Calculated properties

## the (22-41)[1-100] symmetric tilt grain boundary in AlB2-type TiB2
LAK + Landauer transport results
remark: the same calculation in r2SCAN missed its lab check on pure metals' clean boundaries
Sharvin-corrected specific resistance: 2.84 fΩ m²
R̄: 50.4 %
area-normalized Landauer conductance: 0.1778 ×10¹⁵ S/m²

## gaseous ZnEt2(OH2)⁻, doublet, in loosely held pieces, anion of: aquadiethylzinc
ωB97X-D3(BJ) results
remark: the ion is at best metastable
closest Zn-C distance: 2.038 Å
Zn–O distance: 3.622 Å

## reaction Fe(CO)3(OH2)(g) → Fe(CO)3(g) + H2O(g)
ωB97M-V//ωB97X-D3(BJ) results
remark: not checked against measurements
dissociation energy at 0 K: 0.75 eV

## Hf2Ga3 in Fdd2, no. 43, c < a < b setting
DFT-r2SCAN results
lattice parameter a: 9.364 Å
unit cell dimension b: 13.628 Å
cell parameter along the c axis: 5.446 Å
experimental value: a = 9.402, b = 13.63, c = 5.472 Å (diffraction, on the paper's own axes)

## gaseous RuI(CO), name: carbonyliodoruthenium
binary-encounter-Bethe (BEB) theory on Hartree-Fock orbitals with an ωB97M-V threshold results
remark: not checked against measurements; Hartree-Fock's electronic state may differ from DFT's; a ground state's spin is unsure
70 eV total electron ionisation (EI) cross-section: 13.0 Å²
100 eV total electron ionisation (EI) cross-section: 12.4 Å²
200 eV total electron ionisation (EI) cross-section: 9.72 Å²
500 eV total electron ionisation (EI) cross-section: 5.71 Å²
1000 eV total electron ionisation (EI) cross-section: 3.47 Å²

## gaseous Zn(NEt2)2, name: bis(diethylamido)zinc
B2GP-PLYP-D3(BJ)//ωB97X-D3(BJ) results
remark: not checked against measurements
IP_vert: 7.35 eV
adiabatic IE: 7.13 eV

## alpha-quartz SiO2 in P3221, vacancy of O next to a vacancy of O, charge +2
DFT-r2SCAN results
remark: the vacancy's electrons may be shared out unevenly
net atomic charge from Bader analysis for one O atom 3.0 Å from the center of the defect: -1.59 e
mean QTAIM charge q(Si) of 2 atoms 3.7 Å from the centre of the defect: 3.23 e
net atomic charge from Bader analysis for one O atom 4.3 Å from the center of the defect: -1.65 e
net atomic charge from Bader analysis for one Si atom 4.8 Å from the center of the defect: 2.97 e
net atomic charge from Bader analysis for one O atom 5.0 Å from the center of the defect: -1.61 e
net atomic charge from Bader analysis for one O atom 5.1 Å from the center of the defect: -1.61 e

## polar Pca2₁ phase of HfO2 with 12.5 cat.% Lu and 12.5 cat.% Nb, fully relaxed, one Hf24Lu4Nb4O64 SQS, lowest unconstrained polarization switching pathway found for 32 f.u.
DFT-PBEsol results
remark: not checked against measurements
polarisation switching barrier: 46.8 meV per formula unit